Calculations on rhombohedral BaAl₂HfO₆ (R32) (under 6 GPa) with GGA-PBEsol yield a volume of 10 Å³ per atom.
Calculations on Tb3Ni6Ga2 (Im-3m) with GGA-PBE yield a volume of 16 Å³ per atom.
With MACE-MPA-0 (machine-learned potential), we obtain for Hf2ZrGeO8 (Pmm2) a volume of 11 Å³ per atom.
Calculations on trigonal Pb₂SbCl (P3m1) with GGA-PBEsol yield a volume of 37 Å³ per atom.
With GGA-PBE, we obtain for rhombohedral ScGaO₃ (R32) (biaxially strained by +1.2% in the (0001) plane) a volume of 11 Å³ per atom.
Calculations on Hf2Zr4CB5 (P3m1) with SevenNet-0 (machine-learned potential) yield a volume of 14 Å³ per atom.
Calculations on CuCr2S4 (C2/m) with GGA-PBEsol (remark: not the ground state) yield a volume of 14 Å³ per atom. Measurements on CuCr2S4 (Fd-3m) find a volume of 16.86 Å³/atom (diffraction).
With MACE-MPA-0 (machine-learned potential), we obtain for LaYTa2O8 (P2) a volume of 13 Å³ per atom.
With PET-OMat-S (machine-learned potential), we obtain for orthorhombic In₄PAs₃ (Pmm2) (biaxially strained by +1.2% in the (001) plane) a volume of 29 Å³ per atom.
Calculations on Ta3Al3C5 (P63/mmc) (at 15 GPa) with MACE-MPA-0 (machine-learned potential) yield a volume of 11 Å³ per atom.
Calculations on orthorhombic HfNb (Cmmm) with PET-OMat-S (machine-learned potential) yield a volume of 20 Å³ per atom.
Calculations on orthorhombic scandium niobate (Cmmm) (biaxially strained by +1.2% in the (010) plane) with GGA-PBE yield a volume of 12 Å³ per atom.
With PET-MAD-S 1.6 (machine-learned potential), we obtain for tetragonal Hf₃BC₂ (I4/mmm) (under 16 GPa) a volume of 12 Å³ per atom.
Calculations on monoclinic Ge₂SiN₄ (Cc) with r²SCAN yield a volume of 11 Å³ per atom.
With r2SCAN+D3(BJ), we obtain for antifluorite Li2Te (Fm-3m) a volume of 23 Å³ per atom. Experiment gives Li2Te (Fm-3m) a volume of 22.93 Å³/atom (diffraction).
With rev-vdW-DF2, we obtain for tetragonal LiAgCl₂ (P4/mmm) a volume of 20 Å³ per atom.
With GGA-PBEsol, we obtain for orthorhombic Pb₃SnTi₂O₉ (Cmmm) a volume of 13 Å³ per atom.
Calculations on monoclinic NbTaAl₆ (C2/m) (biaxially strained by -2% in the (001) plane) with GGA-PBE yield a volume of 16 Å³ per atom.
Calculations on trigonal PdNi₂ (P-3m1) with GGA-PBEsol yield a volume of 12 Å³ per atom.
With r²SCAN, we obtain for trigonal Ti₂Si₃C₅ (P3m1) (under 8 GPa) a volume of 11 Å³ per atom.
With GGA-PBE, we obtain for Ag2Nb2O3Se3 (R3) (at 8 GPa) a volume of 16 Å³ per atom.
Calculations on zinc-blende GaAs (F-43m) (+3% uniaxial strain along [110]) with GFN1-xTB (tight binding) yield a volume of 24 Å³ per atom. In experiments on unstrained GaAs (F-43m), the volume is 22.59 Å³/atom (diffraction).
Calculations on orthorhombic ZrSi₂O₆ (C222) with GGA-PBEsol yield a volume of 17 Å³ per atom.
Calculations on monoclinic Sc₂GeSiO₇ (Cm) with DFT-LDA yield a volume of 12 Å³ per atom.